According to PET-OMat-S (machine-learned potential), rutile GeO2 (P42/mnm) (at 10 GPa) has a mean atomic volume of 9 Å3/atom. Measurements on GeO2 (P42/mnm) at ambient pressure find a volume of 9.22 Å³/atom (diffraction).
According to WC, hexagonal Al1 Cu2 Fe2 In1 (P-6m2, #187) (at p = 2.5 GPa) has a total magnetic moment per atom of 0.7 Bohr magnetons per atom.